Computed values

B5P2AsSb2 (R3m) by PET-OMat-S (machine-learned potential) → atomic volume 14.8 Å³/atom
Ta$_2$O$_5$ (C2/m), at 12 GPa by r2SCAN meta-GGA → median optical excitation energy 7.624 eV
C6Al2Cl10N2S4 (P-1), at 1.5 GPa by PET-MAD-S 1.6+D3(BJ) (machine-learned potential) → atomic volume 20.0 Å³/atom; vs experiment: C6Al2Cl10N2S4 (P-1) at ambient pressure: volume 22.63 Å³/atom (293 K, diffraction)
Sr$_2$PtAuGa$_{12}$ (I4/mmm), +3% biaxial strain in the (100) plane, other dimensions held by r2SCAN meta-GGA → electronic DOS in a window of about ±0.4 eV centered on the Fermi energy 0.287 states/eV per atom, energy difference ΔE with respect to the unstrained lattice 17.20 meV atom⁻¹, half-trace of the in-plane stress tensor (compression negative) 4.283 GPa
Hf3TiBi2As2 (P-3m1), P-3m1 order with 50% unlike pairs by WC → electronic DOS in a window of about ±0.4 eV centered on the Fermi energy 0.376 states/eV per atom
BaSiP$_2$O$_8$ (C2/m) by MACE-MPA-0 (machine-learned potential) → enthalpy of formation -2.77 eV/atom
Fe$_4$CoIn$_2$ (R-3m) by MACE-MPA-0 (machine-learned potential) → lowest ω$_{opt}$(Γ) (< 0 if imaginary) 95.82 1/cm
MgBeSi$_2$As$_4$ (I-4), -1% biaxial strain in the (001) plane by HSE06 hybrid DFT → strain perpendicular to the (001) plane 0.932 %
InAl3P4 (P3m1) by r²SCAN+rVV10 → enthalpy of formation -0.61 eV/atom
Cr$_2$NiAu (P4/mmm), +1.2% uniaxial strain along [110] by rev-vdW-DF2 → computed band gap 0.00 eV
AgTaO$_3$ (C2/m), at 6 GPa by GGA-PBEsol → computed band gap 1.64 eV
HfFeIr6 (Fm-3m) by r2SCAN meta-GGA (remark: not the ground state) → atomic volume 14.7 Å³/atom
Sc$_4$Te$_3$Se (Cmmm), +2.4% uniaxial strain along [100], other dimensions held by TASK → electronic DOS in a window of about ±0.2 eV centered on the Fermi energy 0.616 states/eV per atom
Nb$_5$Ir$_4$Pd (P4/mmm) by r2SCAN meta-GGA → enthalpy of formation -0.56 eV/atom
CSe$_2$ (Pa-3) by rVV10 → atomic volume 28.9 Å³/atom
orthorhombic ZnSiN2 (Pna21) by PET-OMAD-S (machine-learned potential) → enthalpy of formation -0.93 eV/atom
Mn$_5$Si$_2$Al (I4/mmm) by HSE06 hybrid DFT (remark: doubtful: it relaxed to a cell whose proportions differ from the given one's by over 8%) → magnetization M 2.43 μB per atom
In$_2$ZnSiO$_4$ (C2/m), +4.5% biaxial strain in the (001) plane by SCAN+rVV10 → electronic DOS in a window of about ±0.2 eV centered on the Fermi energy 0.039 states/eV per atom
Co5Cu (P2/m), +3% biaxial strain in the (010) plane by GGA-PBEsol (remark: doubtful) → energy difference ΔE with respect to the unstrained lattice 22.92 meV atom⁻¹
Ir$_2$BC$_3$ (Fmm2) by HSE06 hybrid DFT → electronic DOS in a window of about ±0.4 eV centered on the Fermi energy 0.107 states/eV per atom, arithmetic mean of the Voigt and Reuss shear moduli 244.8 GPa, polycrystalline Young's modulus (Hill) 594.7 GPa, ν$_H$ 0.214, polycrystalline longitudinal sound velocity 7.057 km/s, speed of sound (shear waves, polycrystal) 4.255 km/s
Sc2Ni9Ga (P4/mmm), +2.4% biaxial strain in the (001) plane, other dimensions held by r2SCAN meta-GGA (remark: doubtful) → energy difference ΔE with respect to the unstrained lattice 15.06 meV atom⁻¹, half-trace of the in-plane stress tensor (compression negative) 7.936 GPa
hcp Al (P63/mmc) by MACE-MPA-0 (machine-learned potential) → arithmetic mean of the Voigt and Reuss shear moduli 18.82 GPa, polycrystalline Young's modulus (Hill) 52.19 GPa, single-crystal elastic constant C11 118.5 GPa, single-crystal elastic constant C12 68.37 GPa, single-crystal elastic constant C13 52.70 GPa, single-crystal elastic constant C33 108.8 GPa; vs experiment: Al (Fm-3m): shear modulus 26 GPa (typical value), Young's modulus 69 GPa (bulk)
zinc-blende SiGe (F-43m) by GFN1-xTB (tight binding) → atomic volume 23.1 Å³/atom
Sr$_2$Zn$_3$Ga$_4$Si (P-4m2), -1.6% biaxial strain in the (001) plane by GGA-PBEsol → half-trace of the in-plane stress tensor (compression negative) -1.454 GPa